First-principles data

AsBrMo (R3m) by LDA (remark: doubtful) → mean electronic relative permittivity 21.89, long-wavelength refractive index (mean over directions) 4.679
O2Ti (C2221) by PBE → mean electronic relative permittivity 3.208, long-wavelength refractive index (mean over directions) 1.791 [lab value: O2Ti (anatase, I41/amd): refractive index = 2.52; O2Ti (rutile, P42/mnm): electronic permittivity = 7 (single crystal, direction not clearly stated)]
InSc2BN4 (Cm), -1.5% biaxial strain in the (010) plane by PBEsol (remark: doubtful) → mean electronic relative permittivity 8.074, long-wavelength refractive index (mean over directions) 2.841
Ba2HfO4 (I4/mmm) by PBEsol → mean electronic relative permittivity 4.456
Mg2S3Sn (Immm) by PBEsol (remark: doubtful) → mean electronic relative permittivity 11.07, long-wavelength refractive index (mean over directions) 3.327
InAlPAs (Pmm2) by PBEsol (remark: doubtful) → mean electronic relative permittivity 10.62, long-wavelength refractive index (mean over directions) 3.259
Al2BN3 (P63mc) by AM05 → mean electronic relative permittivity 4.797, long-wavelength refractive index (mean over directions) 2.190, birefringence (extraordinary less ordinary index) -0.013
Ba2HfO6Pb (P4/mmm) by LDA (remark: doubtful) → mean electronic relative permittivity 5.366, long-wavelength refractive index (mean over directions) 2.317
AlAs3Ga2 (Imm2) by PBEsol (remark: doubtful) → mean electronic relative permittivity 12.51, long-wavelength refractive index (mean over directions) 3.538
Li3Bi (P63/mmc) by PBEsol (remark: doubtful) → mean electronic relative permittivity 10.02
CsCl-type INa by PBEsol → mean electronic relative permittivity 3.853, long-wavelength refractive index (mean over directions) 1.963, birefringence (extraordinary less ordinary index) 0.000 [lab value: INa (Fm-3m): electronic permittivity = 3.01 (293 K), refractive index = 1.85 (emission peak 415 nm)]
wurtzite GaN (P63mc), +0.75% biaxial strain in the (0001) plane by PBE+D3(BJ) → mean electronic relative permittivity 6.054, long-wavelength refractive index (mean over directions) 2.461 [lab value: unstrained GaN (P63mc): electronic permittivity = 5.35; unstrained GaN (wurtzite, P63mc): refractive index = 2.5]
Cs2NaYCl6 (Fm-3m) by PBEsol → mean electronic relative permittivity 2.851, long-wavelength refractive index (mean over directions) 1.688, birefringence (extraordinary less ordinary index) 0.000
Ge3O8Sn (Cmmm) by PBE (remark: doubtful) → mean electronic relative permittivity 4.731, long-wavelength refractive index (mean over directions) 2.175
tetragonal O3SrTi by LDA → mean electronic relative permittivity 6.387, long-wavelength refractive index (mean over directions) 2.527 [lab value: O3SrTi (Pm-3m): refractive index = 2.41 (visible light); O3SrTi (perovskite, Pm-3m): electronic permittivity = 5.2]
MgTe3Zn2 (Imm2), +3% biaxial (001) strain at constant perpendicular cell length by PBEsol (remark: doubtful) → mean electronic relative permittivity 7.837, long-wavelength refractive index (mean over directions) 2.800